KBaPSe4 (Pnma): calculated and measured properties

Volume: calculated: r²SCAN+rVV10 30.9 Å³/atom | lab: 30.97 Å³/atom (diffraction)